## monoclinic Fe2Co5Ni2Pd3 [C2/m, No. 12]
PET-OMat-S (machine-learned potential) results
volume: 12.3 Å³/atom

## rhombohedral Cs2BrClF12 [R-3, No. 148]
SevenNet-0 (machine-learned potential) results
volume: 18.2 Å³/atom

## tetragonal Rb2ZrCl6 [I4/m, No. 87]
DFT-HSE06 results
volume: 31.5 Å³/atom
experiment: Rb2ZrCl6 (Fm-3m): volume 29.29 Å³/atom (diffraction)

## hexagonal Zr3PdAu2Zn3 [P-62m, No. 189]
DFT-PBEsol results
volume: 17.3 Å³/atom

## Sc3RhNi2Sn3 [P-62m]
PET-OMat-S (machine-learned potential) results
volume: 18.4 Å³/atom

## monoclinic TiNbCoSi2 [C2/m, No. 12]
DFT-HSE06 results
volume: 13.7 Å³/atom

## Ti2Co8CuNi [P-4m2]
DFT-PBEsol results
volume: 11.4 Å³/atom

## B2 TiRu [Pm-3m, No. 221]
DFT-PBEsol results
volume: 14.1 Å³/atom
experiment: volume 14.42 Å³/atom (diffraction)

## monoclinic Sr2TaN3 [C2/c, No. 15]
DFT-PBEsol results
volume: 17.4 Å³/atom
experiment: volume 17.68 Å³/atom (diffraction)

## tetragonal RuRh2Pd [P4/mmm, No. 123]
MACE-MPA-0 (machine-learned potential) results
volume: 14.4 Å³/atom

## monoclinic KYSiSe2S2 [P21, No. 4]
DFT-r2SCAN results
volume: 26.5 Å³/atom

## monoclinic AgBi2F8 [C2/m, No. 12]
DFT-r2SCAN results
volume: 13.4 Å³/atom

## tetragonal RuSn2 [I4/mcm, No. 140]
DFT-PBEsol results
volume: 19.2 Å³/atom
experiment: volume 19.37 Å³/atom (diffraction)

## tetragonal Ba2Ag2ZnO2Se2 [I4/mmm, No. 139]
SevenNet-l3i5 (machine-learned potential) results
volume: 20.7 Å³/atom

## rhombohedral KNCO [R3m, No. 160]
BLYP results
volume: 21.1 Å³/atom

## orthorhombic BaInAgSSe2 [Cmcm, No. 63]
DFT-r2SCAN results
volume: 25.4 Å³/atom

## orthorhombic Co6Zn2CdSi3 [Cmmm, No. 65]
DFT (LDA) results
volume: 11.0 Å³/atom

## monoclinic BaAgInP2 [C2/m, No. 12]
r²SCAN+D4 results
volume: 26.3 Å³/atom

## monoclinic Sr8Te3SeH8 [C2/m, No. 12]
DFT-r2SCAN results
volume: 22.1 Å³/atom

## BaCaRh4In2 [P2/m]
DFT-PBEsol results
volume: 23.7 Å³/atom

## orthorhombic InPd4Bi3 [Imm2, No. 44]
DFT-r2SCAN results
volume: 21.9 Å³/atom

## hexagonal U2ReAl3 [P63/mmc, No. 194]
DFT-r2SCAN results
remark: doubtful
volume: 18.7 Å³/atom

## rhombohedral YAlCO [R-3m, No. 166]
MACE-MPA-0 (machine-learned potential) results
volume: 13.6 Å³/atom

## orthorhombic ScCuB [Cmcm, No. 63]
PET-MAD-S 1.6 (machine-learned potential) results
volume: 12.7 Å³/atom